Simulation summary

r²SCAN, of the electrons alone, at long wavelengths predicts that Hg3MoO4 (space group P2/c) has a birefringence magnitude of 1.060 and an optical refractive index of 2.937.
B3LYP, of the electrons alone, at long wavelengths gives CaGe3Se4 (space group R3) a birefringence magnitude of 0.126 and an optical refractive index of 2.893.
r²SCAN, of the electrons alone, at long wavelengths gives Ba2KSiO4F (space group I4/mcm) a birefringence magnitude of 0.026 and an optical refractive index of 1.722.
r²SCANh, of the electrons alone, at long wavelengths gives ZnP2 (space group P4_12_12) a birefringence magnitude of 0.115 and an optical refractive index of 2.900. Experiment gives it a refractive index of 3.28 (single crystal, at 632.8 nm, in the basal plane, 293 K).
r²SCAN, of the electrons alone, at long wavelengths predicts that orthorhombic ScLaO3 has a birefringence magnitude of 0.040 and an optical refractive index of 2.152. Experiment gives ScLaO3 (Pnma) a refractive index of 2.11 (film, ellipsometry at 400 nm).
r²SCANh, of the electrons alone, at long wavelengths predicts that LiGaAl3P3S2 (space group Cmc21) has a birefringence magnitude of 0.185 and an optical refractive index of 2.421.
HSE06, on the structure from r²SCAN+rVV10, of the electrons alone, at long wavelengths gives Mg4MnTe4S (space group I-4) a birefringence magnitude of 0.002 and an optical refractive index of 2.239.
r²SCAN, of the electrons alone, at long wavelengths gives Tl2BiInS4 (space group C2/m) a birefringence magnitude of 0.133 and an optical refractive index of 3.223.
r²SCAN, of the electrons alone, at long wavelengths predicts that LiBF4 (space group Cmcm) has a birefringence magnitude of 0.002 and an optical refractive index of 1.365.
r²SCANh, of the electrons alone, at long wavelengths predicts that CaBiAlTiO6 (space group Pc) has a birefringence magnitude of 0.049 and an optical refractive index of 2.303.
HSE06, of the electrons alone, at long wavelengths gives HfSnB2O6 (space group R-3) a birefringence magnitude of 0.081 and an optical refractive index of 1.967.
HSE06, on the structure from r²SCAN+U, of the electrons alone, at long wavelengths gives Fe4B6O13 (space group Cm) a birefringence magnitude of 0.072 and an optical refractive index of 1.698.
HSE06, on the structure from r²SCAN+U, of the electrons alone, at long wavelengths predicts that Mn2TiO6 (space group P42/mnm) has a birefringence magnitude of 0.256 and an optical refractive index of 2.742.
r²SCAN, of the electrons alone, at long wavelengths gives P-phase NbNaO3 (space group Pbcm) a birefringence magnitude of 0.128 and an optical refractive index of 2.220.
r²SCAN, of the electrons alone, at long wavelengths predicts that MgCd7Te8 (space group F-43m) has a birefringence magnitude of 0.000 and an optical refractive index of 2.660.
r²SCAN, of the electrons alone, at long wavelengths gives BeB2S4 (space group I-4) a birefringence magnitude of 0.040 and an optical refractive index of 2.459.
r²SCANh, of the electrons alone, at long wavelengths gives Zr2SrBaS6 (space group Pmc2_1) a birefringence magnitude of 0.042 and an optical refractive index of 2.730.
r²SCAN, of the electrons alone, at long wavelengths predicts that WV2O8 (space group Pmmn) has a birefringence magnitude of 0.522 and an optical refractive index of 2.356.
r²SCAN, of the electrons alone, at long wavelengths predicts that V2O5 (space group C2) has a birefringence magnitude of 0.025 and an optical refractive index of 2.642. When V2O5 (Pmmn) is measured, the refractive index is 2.42.
HSEsol, of the electrons alone, at long wavelengths gives HfSi (space group F-43m) a birefringence magnitude of 0.000 and an optical refractive index of 4.254.
r²SCAN, of the electrons alone, at long wavelengths predicts that BiAsO3 (space group P21/c) has a birefringence magnitude of 0.098 and an optical refractive index of 2.248.
r²SCAN, of the electrons alone, at long wavelengths gives Al4Na11KF24 (space group P1) a birefringence magnitude of 0.001 and an optical refractive index of 1.361.
r²SCAN, of the electrons alone, at long wavelengths gives CuBe2BS4 (space group Pmn21) a birefringence magnitude of 0.032 and an optical refractive index of 2.475.
HSE06, on the structure from r²SCAN+U, of the electrons alone, at long wavelengths gives CuSrO2 (space group Cmcm) a birefringence magnitude of 0.495 and an optical refractive index of 2.057.